| formula | symmetry | theory | result | measured |
|---|---|---|---|---|
| monoclinic strontium lead manganese chloride Sr₂PbMnCl₈ | P2/m, monoclinic | HSE06 | calculated band gap 4.8 eV | - |
| cubic Ni₂TiIn intermetallic | Fm3̄m, cubic | r2SCAN | energy of formation -0.4 eV/atom | formation enthalpy -114 kJ/mol (by high-temperature direct reaction calorimetry) |